r²SCAN gives BaAg3F6 (Cmmm, no. 65) an average volume per atom of 18 Å3/atom.
r²SCAN predicts that K2PbIn2O6 (Cmcm, no. 63) has an average volume per atom of 16 Å3/atom.
r²SCAN gives Li6Al (R-3m) an average volume per atom of 18 Å3/atom.
r2SCAN+rVV10 gives ZrSI (Cmcm) an average volume per atom of 30 Å3/atom.
r²SCAN gives Cs2Ti4O9 (C2/m) an average volume per atom of 15 Å3/atom.
r2SCAN+rVV10 predicts that CaGeI4 (C2/m, no. 12) has an average volume per atom of 38 Å3/atom.
r2SCAN+rVV10 predicts that La2GeS (I41/amd, no. 141) has an average volume per atom of 28 Å3/atom.
r2SCAN+rVV10 predicts that Sc3SiSe2 (C2/c, no. 15) has an average volume per atom of 20 Å3/atom.
r2SCAN+rVV10 gives RbInO (C2/m) an average volume per atom of 24 Å3/atom.
r2SCAN+rVV10 gives Pa2Ir6B (Fm-3m, no. 225) an average volume per atom of 16 Å3/atom.
r2SCAN+rVV10 gives Cd31Be8RhTe40 (P1, no. 1) an average volume per atom of 31 Å3/atom.
r²SCAN gives lanthanum nitride (LaN) (I4mm, no. 107) an average volume per atom of 19 Å3/atom. When LaN (Fm-3m) is measured, the volume is 18.30 Å³/atom (diffraction).
r²SCAN gives Ca2Pd3Cu (R-3m) an average volume per atom of 18 Å3/atom.
HSE06 gives CsTe2O6 (R-3m) an average volume per atom of 16 Å3/atom. As measured, CsTe2O6 (R-3m) has a volume of 15.55 Å³/atom (298 K, diffraction).
r²SCAN gives Bi5S7 (C2/m) an average volume per atom of 26 Å3/atom.
r2SCANh gives Ba2Sn3O8 (C2/m, no. 12) an average volume per atom of 16 Å3/atom.
r²SCAN predicts that CePd5As (P4/mmm, no. 123) has an average volume per atom of 17 Å3/atom.
r²SCAN predicts that Ba24Cr7O44(SO4) (Cm, no. 8) has an average volume per atom of 20 Å3/atom.
r²SCAN gives α-cobalt (P63/mmc, no. 194) an average volume per atom of 11 Å3/atom. Measurements on it find a volume of 11.07 Å³/atom (diffraction).
r²SCAN gives AgGa7Si8O28 (P1, no. 1) an average volume per atom of 11 Å3/atom.
r²SCAN predicts that Y3RuGa3 (Cmcm, no. 63) has an average volume per atom of 21 Å3/atom.
r2SCAN+rVV10 gives CaPdCu (Imma, no. 74) an average volume per atom of 17 Å3/atom.
HSE06 predicts that CdVO3Cl (Pnma) has an average volume per atom of 17 Å3/atom.
r²SCAN predicts that CuCdGaS3 (C2221, no. 20) has an average volume per atom of 21 Å3/atom.